OFR2 gives Ti₃Mo₃CN₅ [P3m1] a DOS within ~0.4 eV of E_F of 0.502 states/eV per atom.

LDA predicts that Hf₃PtS₇Se [P3m1] (remark: doubtful: the gap is so narrow that the bands may be inverted) has a directionally averaged hole effective mass (harmonic mean) of 0.351 m_e.

HSE06 predicts that TaWCo₄ [P3̄m1] has a formation energy from the elements of 0.48 eV per atom.

AM05 predicts that Sc2InSbO6 [R3] has a calculated energy gap of 1.97 eV.

AM05 gives ordered NbSe₀.₅S₀.₅ [Cm] ((001) in-plane biaxial strain of +2%) a DOS within ~0.4 eV of E_F of 0.675 states/eV per atom.

MACE-MPA-0 (machine-learned potential) predicts that InGa₅P₂As₄ [P3m1] (remark: without LO-TO splitting) has a highest phonon wavenumber at q = 0 (without LO–TO splitting) of 348 cm⁻¹.

MS2 gives MgGa2SnO6 [P-3m1] a directionally averaged hole effective mass (harmonic mean) of 1.177 m_e.

PBEsol predicts that Cu₉AuSn₂ [P4/mmm] has a lowest optical phonon frequency at Γ (imaginary shown as negative) of 64.13 cm⁻¹.

r2SCAN predicts that PbTe [P6₃/mmc] (-2% [0001] uniaxial strain) has a calculated lowest direct bandgap of 0.347 eV. Measurements on unstrained PbTe (rocksalt, Fm-3m) find a smallest direct gap of 0.32 eV (300 K, direct).

HSEsol predicts that Co₂Al₃ [P3̄m1] has a calculated energy gap of 0.00 eV.

PET-OMat-S (machine-learned potential) predicts that Zr₃Cr₂C₂N₃ [I4mm] has a mean atomic volume of 11.4 Å^3/atom.

MACE-MPA-0 (machine-learned potential) predicts that ordered In₂.₅Ga₀.₅Se₄ [I4̄] has an isotropic shear modulus μ (Hill approximation) of 10.11 GPa, a Young's modulus (Voigt–Reuss–Hill average) of 27.57 GPa, an elastic tensor component C11 of 49.61 GPa, an elastic tensor component C12 of 29.99 GPa, an elastic tensor component C13 of 28.87 GPa and an elastic tensor component C33 of 35.39 GPa.

PBEsol gives La₄AgZn₂Al [C2/m] (ordered variant in C2/m) a formation energy from the elements of -0.27 eV per atom.

rev-vdW-DF2 predicts that 2H-WTe₂ [P6₃/mmc] (P = 3 GPa) has a calculated lowest direct bandgap of 1.040 eV.

rev-vdW-DF2 gives MnC₂N₂S₂ [C2/m] (parallel spin alignment) a largest local spin magnetic moment μ_spin of 4.286 μB. In experiments on MnC2N2S2 (C2/m), the ordered moment is 4.02 μB (for Mn, at 1.5 K, by neutron diffraction, on a powder).

PBEsol gives SrMg₂Au₂Si₂ [R3̄m] a mean atomic volume of 20.2 Å^3/atom.

PBEsol gives YCuGeS3 [P21/m] a formation energy from the elements of -1.03 eV per atom.

HSEsol gives NbRu₅Al₄ [P4/mmm] a DOS within ~0.2 eV of E_F of 0.405 states/eV per atom, an isotropic shear modulus μ (Hill approximation) of 131.5 GPa, a Young's modulus (Voigt–Reuss–Hill average) of 334.0 GPa, an elastic tensor component C11 of 434.1 GPa, an elastic tensor component C12 of 156.1 GPa and an elastic tensor component C13 of 144.1 GPa.

r2SCAN predicts that 8H-ZnS ((112̄0) in-plane biaxial strain of +1.2%) has a directionally averaged hole effective mass (harmonic mean) of 0.485 m_e, a total energy per atom referenced to zero strain of 2.333 meV atom⁻¹ and an average in-plane stress (tensile positive) of 1.715 GPa. When unstrained ZnS (wurtzite, P63mc) is measured, the hole mass is 0.6 m_e.

PBEsol predicts that Fe5GaPb2 [I4/mmm] has a mean atomic volume of 14.6 Å^3/atom.

PBEsol predicts that Li₂PbGeSe₄ [I4̄2m] has a mean atomic volume of 23.2 Å^3/atom.

r2SCAN gives TiMnRuAl [F4̄3m] (up-up-down-down antiferromagnetic order) a magnetic moment per atom of 0.00 μB per atom.

PET-OMat-S (machine-learned potential) predicts that CeNi₂P₂ [I4/mmm] has a mean atomic volume of 14.6 Å^3/atom.

N12-SX predicts that K₂TiN₂ [P3̄m1] ((0001) in-plane biaxial strain of +2.4%) has a calculated energy gap of 0.00 eV.